First-principles data

* orthorhombic LiFeNbO4 (Imma), in the ferromagnetic phase: r²SCAN magnetization M 0.6 μB/atom
* ErNb (P-6m2), on the lattice of ErHf: PBEsol+U magnetization M 1.4 μB/atom
* rhombohedral VAlO3 (R-3), (0001)-plane biaxial strain: -4.5%: optB86b-vdW magnetization M 0.2 μB/atom
* orthorhombic PtNi5 (Cmmm), +2% uniaxial strain parallel to [001]: GGA-PBE magnetization M 0.6 μB/atom
* orthorhombic CoNi3 (Cmmm): GGA-PBEsol magnetization M 0.9 μB/atom [experiment: Co0.25Ni0.75 (alloy, Fm-3m): saturation moment per atom 0.89 μB]
* double perovskite Ba2MnMoO6: HSE magnetization M 0.5 μB/atom
* cubic EuSe (Fm-3m): r²SCAN magnetization M 3.5 μB/atom [experiment: saturation moment per atom 3.35 μB (0 K)]
* tetragonal VMn5Co4 (P4/mmm): GGA-PBEsol (remark: doubtful) magnetization M 1.6 μB/atom
* rhombohedral CeY (R-3m): r²SCAN magnetization M 0.7 μB/atom
* tetragonal NiCu (P4/nmm): GGA-PBEsol (remark: doubtful) magnetization M 0.2 μB/atom
* tetragonal Mn6Hg2CN (P4/mmm): HSE magnetization M 2.3 μB/atom
* rhombohedral H3Cu2O3I (R-3m): GGA-PBEsol magnetization M 0.1 μB/atom
* orthorhombic Ba4AlFeNb2O12 (Amm2), +4.5% [010] uniaxial strain, lateral dimensions fixed: HSE magnetization M 0.2 μB/atom
* orthorhombic YFeGe3 (Cmmm): GGA-PBE magnetization M 0.0 μB/atom
* orthorhombic TiVO4 (Pnc2), (100)-plane biaxial strain: -2.4%: GGA-PBEsol magnetization M 0.2 μB/atom
* orthorhombic WCr3O8 (Cmmm), (001)-plane biaxial strain: +1.6%: GGA-PBEsol magnetization M 0.7 μB/atom
* tetragonal BaPbRu2O6 (P4/mmm): r²SCAN (remark: doubtful) magnetization M 0.4 μB/atom
* CdMn2ZnTe4 (R3m), +1.6% uniaxial strain along [11-20], other dimensions held: PW91 magnetization M 1.2 μB/atom
* Cr3Mn3Zn2C2 (P-4m2): r2SCAN+rVV10 magnetization M 1.7 μB/atom
* orthorhombic TaMn3Zn4 (Cmmm), (100)-plane biaxial strain: +1.5%: AM05 magnetization M 1.0 μB/atom
* orthorhombic RbV2O5 (Pmmn): LAK magnetization M 0.1 μB/atom
* cubic CuCr2O4, under biaxial strain of +1.5% in the (111) plane, other dimensions fixed: GGA-PBE magnetization M 0.7 μB/atom [experiment: CuCr2O4 (I41/amd): net moment 0.104 μB/atom (at 2 K, by SQUID magnetometry, on a powder)]
* monoclinic Zr4Mn2In5 (P2/m): GGA-PBE magnetization M 0.2 μB/atom
* orthorhombic MnFe2PtPd8 (Pmm2), in the unit cell of MnFe2PtNi8: DFT-LDA magnetization M 0.9 μB/atom